Within DFT (r2SCAN), monoclinic In8N7Sb (Cm, #8) is found to have a computed bandgap of 0.00 eV.

Within vdW-DF-cx, an isolated sheet of GeS2 (+3% uniaxial strain in its plane, at right angles to a shortest lattice vector, other dimensions held) is found to have an E_vac − E_CBM of 4.26 eV.

Within DFT (LDA), CsCl-type AlRu (at 2.5 GPa) is found to have a computed bandgap of 0.00 eV. Experimentally, AlRu (Pm-3m) at ambient pressure has a band gap of 0 eV (metallic, no gap).

rhombohedral VZrSi2 (R-3m, #166) was studied in PET-MAD-S 1.6 (machine-learned potential) (remark: doubtful: it relaxed to a cell whose proportions differ from the given one's by over 8%), where its Hill shear modulus equals 81.21 GPa, its E_VRH equals 202.4 GPa, its second-order elastic constant C11 equals 245.4 GPa, its second-order elastic constant C12 equals 63.37 GPa, its second-order elastic constant C13 equals 100.1 GPa and its second-order elastic constant C33 equals 180.8 GPa.

cubic LiMn (Pm-3m, #221) was studied in DFT-PBE, where its heat of formation equals 0.46 eV atom⁻¹.

Ag2In2GeS6 (Cc) was studied in r2SCAN+rVV10, where its computed bandgap equals 1.20 eV. As measured, it has an optical gap of 1.96 eV (single crystal, 300 K).

monoclinic VTaTiSi6 (P2, #3) was studied in DFT (r2SCAN), where its V/N equals 13.7 A^3/atom.

orthorhombic Nb5TaN6 (Pmm2, #25) was studied in DFT-PBEsol, where its V/N equals 10.6 A^3/atom.

Within DFT (r2SCAN), an isolated sheet of GaInSSe (-1% biaxial strain in its plane) is found to have an E_vac − E_CBM of 3.99 eV.

rhombohedral PtPb3S8 (R-3m, #166) was studied in DFT-PBE, where its second-order elastic constant C33 equals 77.07 GPa, its second-order elastic constant C44 equals 17.97 GPa, its VRH Poisson's ratio equals 0.250, its polycrystalline longitudinal sound velocity equals 3.107 km s⁻¹, its transverse sound velocity vt of the polycrystalline aggregate equals 1.794 km s⁻¹ and its elastic Debye temperature θD equals 199.5 K.

Within HSE06@PBE, monoclinic HgCd2MgTe4 (Pm, #6) is found to have a computed bandgap of 1.43 eV.

NaYO2 (I41/amd) (on the lattice of NaLuO2) was studied in DFT-PBE, where its frequency of the lowest Γ-point optical mode (negative values denote imaginary frequencies) equals 89.65 1/cm.

trigonal AlGa3P4 (P3m1, #156) (+1% uniaxial strain along [0001]) was studied in DFT (LDA), where its V/N equals 20.2 A^3/atom.

Within WC, NbWMo2 (Cmm2) is found to have a DOS near EF (about ±0.2 eV) of 0.483 states/eV per atom and an average band velocity magnitude at EF of 6.872 10⁵ m/s.

Within LAK, rhombohedral SnAl2BaO6 (R32, #155) (at 7.5 GPa) is found to have a computed bandgap of 0.97 eV.

Within DFT-PBEsol, Mg3B2O6 (Pnnm) is found to have a computed Eg^dir of 5.615 eV.